Calculated properties

compound	symmetry	system	experimental value	method	remark	result
rhombohedral IrCa<sub>4</sub>O<sub>6</sub>	R-3c, rhombohedral	-	ordered moment 0.42 μB (for Ir, taking the moments' arrangement from a calculation, at 4 K, by neutron diffraction, on a powder)	SOGGA11	-	largest atomic spin magnetic moment 0.551 μB
body-centered cubic tantalum(001) surface	-	14.8 Å film	-	DFT-r2SCAN	-	average nearest-neighbor distance 2.806 Å; film thickness (nucleus to nucleus) 12.84 Å; closest atom–atom distance 2.744 Å
triclinic Ge<sub>2</sub>ZnO<sub>2</sub>Cl<sub>2</sub>	P-1, triclinic	-	-	r2SCAN+rVV10	-	harmonic mean of the directional hole effective masses 1.614 m_e
WC-type molybdenum mononitride	P-6m2, hexagonal	Na-for-Mo substitution, 1 in 27	-	DFT (LDA)	-	DOS near E<sub>F</sub> (about ±0.4 eV) 0.505 states/eV per atom
FrYO2	P63/mmc	N substituting for O, 1 in 16	-	DFT-r2SCAN	-	total spin magnetic moment of the cell 1 μB
Ru4CuAl5	-	(110) film, about 9 Å thick ({310} on the underlying cubic axes), with Ni for the outermost Ru	-	DFT-PBEsol	-	E<sub>vac</sub> − E<sub>F</sub> 4.37 eV
orthorhombic AlCo<sub>2</sub>(100) surface	Cmmm, orthorhombic	4.0 Å film	-	DFT-PBEsol	-	DOS near E<sub>F</sub> (about ±0.2 eV) 1.413 states/eV per atom; spin polarization around the Fermi energy -60.72 %; largest atomic spin magnetic moment 1.801 μB
monoclinic Pd<sub>8</sub>Si<sub>2</sub>P(110) surface	C2/m, monoclinic	3.9 Å film	-	DFT-r2SCAN	-	average nearest-neighbor distance 2.324 Å; film thickness (nucleus to nucleus) 3.211 Å; closest atom–atom distance 2.296 Å
monoclinic MoV<sub>2</sub>BaO<sub>8</sub>	C2/m, monoclinic	-	-	DFT-PBEsol	-	unit cell dimension a 9.591 Å; b-axis length 5.533 Å; c 7.076 Å; mass density 4.096 g cm⁻³; average nearest-neighbor distance 1.821 Å; mean separation ⟨d⟩ between barium and its 6 closest neighbors 2.810 Å
monoclinic NiScLaS<sub>3</sub>	P2<sub>1</sub>/m, monoclinic	P-for-S substitution (4-fold site), 1 in 12	-	PBE0	doubtful	total spin magnetic moment of the cell 0.250 μB; largest atomic spin magnetic moment 0.086 μB
Au6In3Sb2	P21/c	(001) surface, 9.8 Å film	-	DFT-HSE06	-	calculated bandgap energy 0.00 eV
tetragonal CsIBrF	I4/mmm, tetragonal	-	-	DFT (LDA)	doubtful	harmonic mean of the directional hole effective masses 1.525 m_e